vacancy-ordered double perovskite K₂PtBr₆ [Fm3̄m, #225] by GW (G0W0@PBE) -> calculated band gap 2.56 eV
AlBAsSb [R3m] by DFT (LDA) -> calculated band gap 0.00 eV
RuCo₂Si₆ [P3̄m1, #164], +2% biaxial strain in (112̄0), no Poisson relaxation by optB88-vdW -> calculated band gap 0.00 eV
HfZr2Se6, sheet by DFT-HSE06 -> calculated band gap 1.10 eV
HfSnO₄ [Pmn2₁, #31], 20 GPa by DFT-r2SCAN -> calculated band gap 4.13 eV
RuCoPtNi [Pmm2, #25] by DFT-PBEsol -> calculated band gap 0.00 eV
antifluorite Li2Te [Fm-3m], +2.25% uniaxial strain along [001] by PBE0@PBE -> calculated band gap 3.77 eV
SnPbSSe [Pm], -1.5% uniaxial strain along [010] by TPSS -> calculated band gap 0.58 eV
BaSrHf₂O₆ [P4/mmm, #123], -1% equibiaxial strain in (001) by HSE06@PBE -> calculated band gap 5.39 eV
MnFe₂Co₄Ni₅ [Pmm2, #25], +1.6% biaxial strain in (001), no Poisson relaxation by DFT-PBE -> calculated band gap 0.00 eV
Cu₂SSe [P3m1, #156] by HSEsol -> calculated band gap 0.00 eV
Sr₂BiTaO₆ [Pmm2, #25] by HSE06@PBE -> calculated band gap 2.71 eV
Mg2SnGeO6 [R3] by RPBE -> calculated band gap 3.00 eV
HfGe₂TiO₈ [C2/m, #12], +2% biaxial strain in (010), no Poisson relaxation by DFT-r2SCAN -> calculated band gap 1.90 eV
AlInGaN3 [I4mm] by DFT-PBE (remark: doubtful: the gap is so narrow that the bands may be crossed or inverted) -> calculated band gap 0.11 eV
InGaN₂ [P3m1, #156] by HSEsol -> calculated band gap 1.21 eV [expt.: In0.5Ga0.5N (alloy, wurtzite, P63mc): band gap 1.75 eV (film, 295 K, optical absorption)]
Sc₂BiAlO₆ [R3, #146] by HSE03 -> calculated band gap 3.40 eV
orthorhombic MgGeN₂ [Pna2₁, #33], +2% equibiaxial strain in (001) by vdW-DF-cx -> calculated band gap 2.51 eV [expt.: MgGeN2 (Pna21): band gap 4.28 eV (film, optical transmittance)]
Ge2Al2Te5 [P-3m1], on the lattice of Ge2Ga2Te5 by DFT (LDA) -> calculated band gap 0.00 eV
cubic spinel Cd₂SnO₄ by rVV10 -> calculated band gap 0.16 eV
Ti₂PtS₃Se₃, atomically thin sheet by DFT-r2SCAN -> calculated band gap 0.40 eV
Ni₄SiGe₃ [Pm, #6], uniaxial [001] strain of +1% by DFT-PBEsol -> calculated band gap 0.00 eV
BiSbTe₃ [Cm, #8], Cm ordering, 41% unlike pairs by LAK -> calculated band gap 0.22 eV
Ag2PdSn [Pm], +1% biaxial strain in the (001) plane by DFT-PBEsol -> calculated band gap 0.00 eV
Zr4S3Se5 [P3m1] by HSE03 -> calculated band gap 0.70 eV
InAlZnO₄ [R3m, #160] by HSEsol -> calculated band gap 3.54 eV
GeSiO₃ [Pm3̄m, #221] by TASK -> calculated band gap 3.35 eV
zinc blende GaAs [F4̄3m, #216] by DFT-PBEsol -> calculated band gap 0.42 eV [expt.: band gap 1.42 eV (zincblende, 300 K, spectroscopic ellipsometry)]
gamma-Zn3P2O8 [P21/c], -1% uniaxial strain along [010] by HSE06@PBE -> calculated band gap 5.64 eV
SiTe₂ [I4̄2d, #122] by rev-vdW-DF2 -> calculated band gap 0.70 eV
cubic GaN, uniaxial [001] strain of +0.8% by DFT-HSE06 -> calculated band gap 2.75 eV [expt.: unstrained GaN (zincblende, F-43m): band gap 3.24 eV (300 K, direct)]
ZrPdSn [F-43m], +0.75% biaxial strain in the (111) plane by DFT-PBEsol -> calculated band gap 0.42 eV